Al2Ge2TeSe (P2/m), constrained to the Al2Si2TeSe lattice by HSE06 -> computed VBM–CBM gap 1.4 eV
Zn2Ni2NbTi (P-3m1), (0001)-plane biaxial strain: +1.5%, cell clamped out of plane by WC -> computed VBM–CBM gap 0.0 eV
Ba5AgZn4 (P4/mmm) by r2SCAN -> computed VBM–CBM gap 0.0 eV
Ba6Ni5Se15 (R32) by PBEsol -> computed VBM–CBM gap 0.0 eV
YKSe2 (R-3m) by HSE06 -> computed VBM–CBM gap 2.8 eV
AlGa3BSb5 (R3m), ε_biax = +2% in the (0001) plane by r2SCAN -> computed VBM–CBM gap 0.0 eV
GeBiSe3 (R-3) by evGW@r2SCAN -> computed VBM–CBM gap 1.3 eV
beta-CuCNS (R3m), -1% biaxial strain in the (10-10) plane by HSEsol -> computed VBM–CBM gap 3.3 eV; vs measured: unstrained CuCNS (beta, hexagonal (rhombohedral), R3m): band gap = 3.6 eV (powder, UV-visible absorption)
silver tantalate (C2/m) by HSE06 -> computed VBM–CBM gap 3.3 eV
Ag3Rb2CsAs2 (R-3m) by DD-RSH-CAM -> computed VBM–CBM gap 2.3 eV
Ga4In4SeSTe6 (Pm) by BEEF-vdW -> computed VBM–CBM gap 0.0 eV
C22H17N (C2), at 4 GPa by TPSSh -> computed VBM–CBM gap 3.4 eV
Co4NbHf5 (P4/mmm) by r2SCAN -> computed VBM–CBM gap 0.0 eV
AlIn3As4 (P2/m), constrained to the In3AlSb4 lattice by HSE06 -> computed VBM–CBM gap 0.0 eV
CuCo3WTa (R3m) by HSEsol -> computed VBM–CBM gap 0.0 eV
Ga3Co4V (Cmmm), Cmmm ordering, 42% unlike pairs by r2SCAN -> computed VBM–CBM gap 0.0 eV